DFT results

crystal & space group & theory & remark & energy of formation [eV/atom] & measured \\
\hline
tetragonal CsAgI$_2$ & P4/nmm, #129 & PET-MAD-S 1.6 (machine-learned potential) & - & -1.17 & - \\
tetragonal Mg$_4$AuTl & I422, #97 & DFT-r2SCAN & - & -0.16 & - \\
Ba2LaTaSe6 & R-3 & DFT-r2SCAN & - & -1.79 & - \\
trigonal NaCaYF$_6$ & P3, #143 & mBEEF & - & -4.07 & - \\
tetragonal Ta$_5$Cu & P4/mmm, #123 & DFT-HSE06 & doubtful: it includes the strain energy of another functional's geometry & 0.09 & - \\
cubic Ba$_2$SnSbO$_6$ & Fm$\bar{3}$m, #225 & BLYP & doubtful: it includes the strain energy of another functional's geometry & -2.00 & - \\
cubic ZrAuIn & F$\bar{4}$3m, #216 & DFT-PBEsol & - & -0.53 & - \\
tetragonal KLiIn$_2$Se$_4$ & I$\bar{4}$, #82 & PET-OMat-S (machine-learned potential) & doubtful: it relaxed to a cell whose proportions differ from the given one's by over 8% & -0.83 & - \\
cubic Mg$_6$Tl$_2$N & Fm$\bar{3}$m, #225 & PET-OMAD-S (machine-learned potential) & - & -0.28 & - \\
Sr6SnPbNF & F-43m & revTPSS & - & -1.19 & - \\
tetragonal La$_2$MgCd & P4/mmm, #123 & DFT-r2SCAN & - & -0.25 & - \\
monoclinic Mg$_3$CdHg$_2$S$_6$ & C2/m, #12 & PBEsol+D3(BJ) & doubtful: it includes the strain energy of another functional's geometry & -0.83 & - \\
hexagonal Fe$_3$Sn$_2$Pb & P$\bar{6}$m2, #187 & RPA@PBEsol & doubtful: it includes the strain energy of another functional's geometry & 0.05 & - \\
tetragonal InAlSn$_2$ & P4/mmm, #123 & optB88-vdW & - & 0.08 & - \\
trigonal RbKNaRhH$_6$ & P3m1, #156 & DFT-PBEsol & - & -0.37 & - \\
trigonal Ru$_3$Cu$_2$Ag & P3m1, #156 & DFT-PBEsol & - & 0.28 & - \\
rhombohedral Ta$_2$W$_4$Nb & R$\bar{3}$m, #166 & DFT-PBEsol & - & -0.08 & - \\
monoclinic RbTlSb$_2$S$_4$ & C2, #5 & MS2 & doubtful: it includes the strain energy of another functional's geometry & -0.54 & - \\
orthorhombic TaNb$_2$Mn$_3$Co$_3$Ga$_3$ & Imm2, #44 & DFT-r2SCAN & - & -0.17 & - \\
Zn2TiO4 & Imma & SevenNet-l3i5+D3(BJ) (machine-learned potential) & - & -2.12 & Zn2TiO4 (Fd-3m): formation enthalpy = -1650 kJ/mol (298 K, experimental value quoted from Kubaschewski's tables) \\
trigonal Sn$_3$S$_4$Te$_2$ & P$\bar{3}$m1, #164 & N12 & doubtful: it includes the strain energy of another functional's geometry & -0.16 & - \\
V2MoCu & P4/mmm & r2SCAN+SOC & - & 0.05 & - \\
orthorhombic CdHgTe$_2$ & Pmm2, #25 & DFT-PBEsol & - & -0.26 & - \\
tetragonal Ga$_2$Al$_3$As$_5$ & I$\bar{4}$m2, #119 & PET-OMat-S+D3(BJ) (machine-learned potential) & - & -0.36 & - \\
ScTa5 & P-62m & DFT-HSE06 & - & 0.28 & - \\
NbPd4 & I4/m & vdW-DF2 & - & -0.32 & - \\
rhombohedral NaAg$_2$BiCl$_6$ & R3, #146 & DFT-r2SCAN & - & -1.14 & - \\
monoclinic Ag$_2$H$_6$N$_2$IBr & Pm, #6 & mBEEF & doubtful: it relaxed to a cell whose proportions differ from the given one's by over 8% & -0.41 & - \\
monoclinic Mg$_3$NCl$_2$I & Pm, #6 & DFT-r2SCAN & - & -1.42 & - \\
orthorhombic Ga$_2$AlP$_3$ & Pmm2, #25 & DFT-r2SCAN & - & -0.60 & - \\
half-Heusler TiPdGe & - & DFT-r2SCAN & - & -0.68 & - \\
tetragonal Ba$_2$ScAgO$_4$ & P4/mmm, #123 & DFT-HSE06 & - & -2.60 & - \\